Simulation summary

[SevenNet-l3i5 (machine-learned potential)] Ni5Si (space group C2/m): bulk modulus B0 = 214 GPa
[rev-vdW-DF2] ScOI (space group Pmmn): harmonic mean of the directional hole effective masses = 0.907 m₀, Voigt–Reuss–Hill shear modulus = 23.33 GPa, modulus of elasticity (Hill average) = 57.58 GPa, ν (Hill average) = 0.234
[MACE-MPA-0 (machine-learned potential)] Ni7Pt2 (space group P-31m): E_form = -0.01 eV atom⁻¹
[CAM-B3LYP] wurtzstannite copper cadmium germanium sulfide: calculated minimum direct band gap = 4.574 eV [expt.: band gap = 2.05 eV (orthorhombic wurtzite-like, quoted from earlier experiment)]
[HSE06 hybrid DFT] cubic Laves phase ZrCo2, +1.5% biaxial strain in the (001) plane: lowest ω_opt(Γ) (< 0 if imaginary) = 84.00 cm⁻¹
[r2SCAN+rVV10] CsCrSb2S7 (space group C2): maximum site-projected spin moment = 2.985 μ_B
[PBEsol0] Cd2Hg2S3Se (space group Pm): calculated minimum direct band gap = 1.431 eV
[optB88-vdW] Au3TaTe4 (space group P-42m): calculated Eg = 0.00 eV
[PBEsol+DMFT] HfMoZr4N6 (space group Pm), -1.2% uniaxial strain along [001]: largest screened d-shell local moment in the paramagnetic phase = 0.124 μ_B, largest instantaneous d-shell magnetic moment = 1.631 μ_B, quasiparticle mass renormalisation = 1.058
[HSE06 hybrid DFT] Pb2Al2O5 (space group Immm) (remark: doubtful: it includes the strain energy of another functional's geometry): E_form = -1.83 eV atom⁻¹
[DFT (PBEsol)] Na2UF8 (space group I4/mmm), +3.6% biaxial strain in the (001) plane: harmonic mean of the directional hole effective masses = 4.745 m₀, strain energy = 3.666 meV/atom, mean in-plane stress σ∥ (positive = tensile) = 1.025 GPa
[r2SCAN meta-GGA] CoPt2Cu2 (space group P-3m1): E_form = -0.08 eV atom⁻¹
[HSE12s] RbAmO2F2 (space group R-3m), +2.25% biaxial strain in the (11-20) plane, other dimensions held: maximum site-projected spin moment = 3.603 μ_B
[DFT (PBEsol)] Mg2PdO4 (space group Cmmm): calculated minimum direct band gap = 1.582 eV
[SevenNet-l3i5 (machine-learned potential)] ZrTi2WC4 (space group C2/m) (remark: without LO-TO splitting): highest Γ-point phonon frequency = 707 cm⁻¹
[DFT (PBEsol)] Ta2Fe3Ni4 (space group C2/m), on the lattice of V2Fe3Ni4: average DOS within approximately ±0.2 eV of the Fermi level = 1.114 states/eV per atom, spin polarisation in the vicinity of the Fermi level = -21.85 %, maximum site-projected spin moment = 1.253 μ_B
[optB88-vdW] MnB (space group Cmcm): average DOS within approximately ±0.2 eV of the Fermi level = 0.648 states/eV per atom, avg. Fermi velocity vF = 2.574 10⁵ m/s, spin polarisation in the vicinity of the Fermi level = 17.81 %, maximum site-projected spin moment = 1.678 μ_B
[PBEsol+D3(BJ)] CuSiO3 (copper metasilicate) (space group Pmma), -0.8% biaxial strain in the (001) plane (remark: not the ground state): maximum site-projected spin moment = 0.629 μ_B
[DFT (PBEsol)] TaO2 (space group Fm-3m): E_form = -2.40 eV atom⁻¹
[vdW-DF] TaWCo6 (space group I4mm): average DOS within approximately ±0.2 eV of the Fermi level = 1.076 states/eV per atom
[r2SCAN meta-GGA] Rh3Zn (space group Imm2), -0.75% biaxial strain in the (100) plane: maximum distance from Zn to its first-shell neighbors = 2.738 Å, strain component in the direction normal to (100) = 0.618 %
[r2SCAN meta-GGA] Mn3Ge (space group Pm-3m), -3% uniaxial strain along [001] (remark: doubtful): average volume per atom = 13.4 Å3/atom
[WC] CsCrTe2 (space group R3m), +1% biaxial strain in the (0001) plane: total magnetic moment per atom = 0.75 μ_B/atom
[MACE-MPA-0 (machine-learned potential)] Ga2Te5 (digallium pentatelluride) (space group C2/m) (remark: doubtful: it relaxed to a cell whose proportions differ from the given one's by over 8%; without LO-TO splitting): highest Γ-point phonon frequency = 126 cm⁻¹